## YTaMo4 [F-43m]
DFT (LDA) results
calculated band gap: 0.0 eV

## Cd3Zn2Se4Te [Cm]
DFT-PBE results
calculated band gap: 0.6 eV

## Ti5C2N3 [C2/m], (100) surface plane, 10.1 Å thick layer
optB88-vdW results
calculated band gap: 0.0 eV

## α-tin(II) sulfide [Pnma], ultrathin sheet, 1 layer thick
DFT (LDA) results
calculated band gap: 1.4 eV
experiment: SnS (orthorhombic monolayer, Pnma): optical gap 1.4 eV (monolayer, UV-visible absorption)

## InGaNAs [P3m1], (11-20) surface plane, 7.4 Å thick layer
revPBE results
calculated band gap: 0.3 eV

## zinc(II) oxide, (10-10) surface plane, 5.6 Å thick layer
DFT-PBE results
calculated band gap: 1.5 eV
experiment: bulk ZnO (P63mc): band gap 3.2 eV (300 K)

## half-Heusler LuAuSn, (110) surface plane, 7.1 Å thick layer
DFT-PBE results
calculated band gap: 0.0 eV

## Ga2SeS [P-3m1], ultrathin sheet, 1 layer thick
DFT (LDA) results
calculated band gap: 2.3 eV

## LuScSbBi, film with its surfaces parallel to the (11-20) planes, thickness ≈ 9 Å
DFT-PBE results
calculated band gap: 0.0 eV

## indium(III) arsenide, film with its surfaces parallel to the (110) planes, ~9 Å thick, outermost As replaced by Sb
HSE06@PBE results
calculated band gap: 1.1 eV

## SnSi3 [P-3m1]
HSE03 results
calculated band gap: 0.3 eV

## gold, film with its surfaces parallel to the (111) planes, thickness ≈ 7 Å
DFT-PBE results
calculated band gap: 0.0 eV

## TaVN2 [P-6m2], (11-20) surface, 7.2 Å film
DFT-PBEsol results
calculated band gap: 0.0 eV

## AlGa3As4 [Cm]
HSE06@PBE results
calculated band gap: 1.5 eV
experiment: Ga0.75Al0.25As (alloy, F-43m): band gap 1.81 eV (film, 300 K, direct, reflectivity)

## bismuth tribromide [C2/m]
PBE0 results
calculated band gap: 4.1 eV

## CdZnCl4 [C2/m], ultrathin sheet, N = 2 layers
DFT-PBEsol results
calculated band gap: 3.8 eV

## SnGeSe2 [Pmc2_1], ultrathin sheet, N = 2 layers
HSE06@PBE results
calculated band gap: 1.2 eV

## cotunnite-type CaH2 [Pnma]
SCAN results
calculated band gap: 3.5 eV

## Mn3FeTe4 [P-3m1], (10-10) surface, 3.5 Å film
optB88-vdW results
calculated band gap: 0.0 eV

## Ge2Sb2Se5 [P-3m1], sheet, 2 layers
GLLB-SC results
calculated band gap: 0.5 eV

## InAl2N3, film with its surfaces parallel to the (11-20) planes, slab thickness of about 10 Å, indexed in the ordered cell, In atoms nearest the surface replaced with Ga
DFT-PBE results
calculated band gap: 1.4 eV

## GeBiSbTe4 [C2/m], ultrathin sheet, 1 layer thick
DFT-HSE06 results
calculated band gap: 1.2 eV
experiment: bulk GeBiSbTe4 (trigonal, R-3m): band gap 0.2 eV

## SrCaSTe [R3m], (11-20) surface plane, 6.6 Å thick layer
GLLB-SC results
calculated band gap: 3.8 eV

## Zn2SSe [R3m]
HSE06@PBE results
calculated band gap: 2.6 eV